Calculated properties

Compound  Symmetry  observed  Method  Cell volume per atom [Å³ per atom]
B3PS2  R3m, no. 160  -  r²SCAN+rVV10  13
CsInI3  Pm-3m, no. 221  -  r²SCAN+rVV10  44
WSi2P4  P63/mmc  -  r²SCAN+rVV10  19
Y2SiO4(CN2)  P-1, no. 2  -  r²SCAN+rVV10  12
AgCuThTe3  Cmcm, no. 63  -  r²SCAN+rVV10  26
LaBeSi  P63/mmc, no. 194  -  DFT-PBE  20
LiHCl2  Pmn21  -  DFT-r2SCAN  17
Sr5HgGe2  I4/mcm  -  DFT-PBE  35
VH2BO5  Cc, no. 9  -  DFT-r2SCAN  9
K2GeO3 (potassium metagermanate)  Cmc21, no. 36  -  DFT-PBEsol  18
Li3PtSi  R3m, no. 160  -  DFT-r2SCAN  14
AlP3  Im-3, no. 204  -  DFT-r2SCAN  18
CuZnSb  F-43m, no. 216  -  DFT-HSE06  20
Lu2CoBe2B6  Cmmm  -  DFT-r2SCAN  10
BaHgGeSe4  Ama2, no. 40  volume = 29.65 Å³/atom (153 K, diffraction)  r²SCAN+rVV10  30
BaTaOsP2  I-4m2, no. 119  -  DFT-r2SCAN  21
PbHgO3  R3c, no. 161  -  DFT-r2SCAN  14
MoFeGa6  Pmn21, no. 31  -  DFT-r2SCAN  18
RbSn2Sb2  R-3m, no. 166  -  r²SCAN+rVV10  34
Sn2SbTe2  Immm, no. 71  -  DFT-r2SCAN  32
L12 CuAu3  -  volume = 17.07 Å³/atom (diffraction)  DFT-r2SCAN  16
Zr3In  Pm-3m, no. 221  volume = 22.18 Å³/atom (diffraction)  DFT-r2SCAN  22
RbPb2Cl5  I4/mcm, no. 140  -  r²SCAN+rVV10  28
CsBi2ClF6  Imm2, no. 44  -  r²SCAN+rVV10  19